r2SCAN meta-GGA run on KSn2Cl5 [I4/mcm] (remark: doubtful) finished: electron effective mass = 0.50 m₀
PBEsol0 run on 10H-ZnS finished: theoretical lowest direct band-gap energy E_dir = 3.788 eV [measured: ZnS (sphalerite, F-43m): band gap 3.6 eV (at Γ)]
PET-MAD-S 1.6 (machine-learned potential) run on TlAsGe2N4 [No. 82] finished: average volume per atom = 13.9 Å^3/atom
PBE+D3(BJ) run on WPI [No. 187] finished: density of states N(E) averaged over approximately E_F ± 0.2 eV = 0.544 states/eV per atom
DFT-LDA run on CdZn5STe5 [P3m1] finished: E_form = -0.30 eV atom⁻¹
rev-vdW-DF2 run on MoTaS3Se [No. 156], (0001)-plane biaxial strain: +2%, cell clamped out of plane finished: theoretical band-gap energy = 0.00 eV
DFT (PBE) run on AlScIn2O4 [No. 164] finished: mass density = 5.638 g/cc, mean nearest-neighbour (NN) spacing = 2.103 Å, cell parameter a = 3.062 Å, c-axis length = 13.26 Å, ⟨d⟩ from the In site to its 2 NNs = 2.290 Å
DFT (PBE) run on ordered Hf0.25Ti0.75O2 [No. 71], under uniaxial strain of -0.75% in the [010] direction finished: average volume per atom = 11.1 Å^3/atom
rev-vdW-DF2 run on Zn2SnSe2Te [No. 156] finished: theoretical lowest direct band-gap energy E_dir = 0.528 eV
DFT (PBEsol) run on TiSrO3 [No. 160], keeping the BaTiO3 lattice finished: softest optical mode frequency at q = 0 (negative if unstable) = 93.90 cm^-1, average ε_∞ = 5.535, long-wavelength refractive index n_∞ averaged over polarisation directions = 2.353, extraordinary minus ordinary refractive index = -0.127 [measured: unstrained TiSrO3 (Pm-3m): electronic permittivity 6.2 (from n squared), refractive index 2.409 (single crystal, at 589 nm, Verneuil boule); unstrained TiSrO3 (phase not stated): size of the birefringence 0.0024 (single crystal, fully 18O-substituted, approximate low-temperature maximum, under 1.40 kV/cm along [110], rotating analyzer)]
LAK run on Mo6C5 [No. 12] finished: average volume per atom = 11.7 Å^3/atom
Tersoff (force field) run on ordered Ge0.25Si0.75 [No. 156], (10-10)-plane biaxial strain: +2%, cell clamped out of plane finished: softest optical mode frequency at q = 0 (negative if unstable) = 145.1 cm^-1
PET-OMAD-S (machine-learned potential) run on WTa3N4 [P-3m1] finished: elastic stiffness c44 = 228.3 GPa
optB88-vdW run on ScInAlN3 [P3m1] finished: shear modulus (VRH average) = 118.3 GPa, aggregate Young's modulus Y (VRH) = 294.9 GPa, elastic stiffness c11 = 375.9 GPa, elastic stiffness c12 = 120.9 GPa, elastic stiffness c13 = 84.16 GPa
DFT (PBEsol) run on YScSi2O7 [C2], +1.2% biaxial strain in the (001) plane (remark: doubtful) finished: hole conductivity effective mass (directional harmonic mean) = 2.219 m₀
GFN1-xTB (tight binding) run on hexagonal BN, initial space group P63/mmc finished: theoretical lowest direct band-gap energy E_dir = 3.349 eV [measured: BN (hexagonal (h-BN), P63/mmc): smallest direct gap 6.45 eV (film, doped, 300 K, photocurrent excitation spectroscopy)]
SevenNet-0 (machine-learned potential) run on Cu3MgO4 [No. 8] finished: shear modulus (VRH average) = 16.88 GPa, aggregate Young's modulus Y (VRH) = 48.30 GPa, Poisson's ratio (Hill) = 0.431, longitudinal acoustic velocity (polycrystalline average) = 5.321 km s⁻¹, transverse acoustic velocity v_T in polycrystalline form = 1.857 km s⁻¹, Debye temperature from elastic wave velocities = 275.8 K
DFT (PBEsol) run on BiNiLu [No. 216], keeping the LuNiSb lattice (remark: doubtful: the gap is so narrow that the bands may be crossed or inverted) finished: theoretical band-gap energy = 0.12 eV
DFT (PBEsol) run on GaAlIn3Sb5 [No. 8] finished: E_form = -0.09 eV atom⁻¹
SevenNet-l3i5 (machine-learned potential) run on Sb2AlGaN4 [Pm] finished: E_form = -0.18 eV atom⁻¹
DFT (PBEsol) run on KI [Pm-3m], +2.4% biaxial strain in the (110) plane, other dimensions held finished: electron effective mass = 0.28 m₀ [measured: unstrained KI (NaCl structure, Fm-3m): electron mass 0.398 m_e (band mass, not polaron mass)]
PBE+D3 run on ZnO, under uniaxial strain of +0.75% in the [11-20] direction finished: softest optical mode frequency at q = 0 (negative if unstable) = 110.9 cm^-1
optB88-vdW run on WSeTe [Pm], -1% biaxial strain in the (001) plane finished: average volume per atom = 24.4 Å^3/atom
DFT (PBEsol) run on ordered GaP0.5As0.5 [No. 156], (10-10) biaxial strain, ε = -3% finished: softest optical mode frequency at q = 0 (negative if unstable) = 53.34 cm^-1
DFT (PBE) run on ordered W0.5Mo0.5O3, 2D sheet (remark: doubtful) finished: IP = 8.13 eV
DFT (PBE) run on In3NTe3 [No. 189] (remark: without LO-TO splitting) finished: highest-frequency Γ mode without LO–TO splitting = 507 cm^-1
SevenNet-0 (machine-learned potential) run on ordered Si0.5Ge0.25Sn0.25 [No. 156], (0001) biaxial strain, ε = +2% finished: softest optical mode frequency at q = 0 (negative if unstable) = 63.18 cm^-1
DFT-LDA run on rock salt PbTe [No. 225], (001) biaxial strain, ε = -1% finished: E_strained − E_unstrained = 2.992 meV atom⁻¹, average in-plane stress (tensile positive) = -1.531 GPa
DFT (PBEsol) run on rutile SnO2, +2% [100] uniaxial strain, lateral dimensions fixed (remark: doubtful) finished: E_strained − E_unstrained = 3.012 meV atom⁻¹
WC run on hcp Au finished: density of states N(E) averaged over approximately E_F ± 0.2 eV = 0.308 states/eV per atom, average band velocity magnitude at E_F = 12.60 10⁵ m/s
PBE+D3(BJ) run on ordered Sn0.5Si0.5O2 [No. 5], (010) biaxial strain, ε = +1.2% finished: hole conductivity effective mass (directional harmonic mean) = 4.445 m₀, average in-plane stress (tensile positive) = 0.722 GPa
r2SCAN meta-GGA run on ordered GaSb0.5As0.5 [No. 115] finished: E_form = -0.31 eV atom⁻¹